{"compound": "orthorhombic Sc2PdAuGa4", "space_group": "Amm2", "method": "MACE-MPA-0 (machine-learned potential)", "lowest optical phonon frequency at Γ (imaginary shown as negative) [1/cm]": 67.85}
{"compound": "monoclinic PbC2O4", "space_group": "C2/c", "system": "keeping the SnC2O4 lattice", "method": "rev-vdW-DF2", "calculated electronic band gap [eV]": 2.82}
{"compound": "Cr3WTi2C6", "space_group": "C2/m", "method": "PBEsol", "net magnetization [μB per atom]": 0.18}
{"compound": "rhombohedral PtAgF6", "space_group": "R-3", "system": "at a pressure of 4 GPa", "method": "r2SCAN", "cell parameter a [Å]": 4.930, "D_calc [g/cm^3]": 6.887, "average distance from each atom to its closest neighbor [Å]": 1.967}
{"compound": "orthorhombic Mg2AgCl5", "space_group": "Cmcm", "method": "LDA", "conduction-band effective mass [m_0]": 0.37}
{"compound": "monoclinic C6H4N2O", "space_group": "P2_1/c", "system": "at a pressure of 1 GPa", "method": "HSE06+D3", "average volume per atom [A^3/atom]": 9.8, "lab value": "C6H4N2O (P21/c) at ambient pressure: volume 10.66 Å³/atom (295 K, diffraction)"}
{"compound": "tetragonal W2MnPtNi2", "space_group": "P4mm", "system": "under biaxial strain of +1.6% in the (100) plane, other dimensions fixed", "method": "PBEsol", "density of states within about 0.4 eV of the Fermi energy [states/eV per atom]": 0.922, "maximum atom-resolved spin moment [μB]": 2.856, "E_strain [meV/atom]": 11.85, "average of the two in-plane principal stresses (tension taken as positive) [GPa]": 8.709}
{"compound": "tetragonal Fe4PdAl5", "space_group": "P4/mmm", "method": "PET-OMat-S (machine-learned potential)", "average volume per atom [A^3/atom]": 12.3}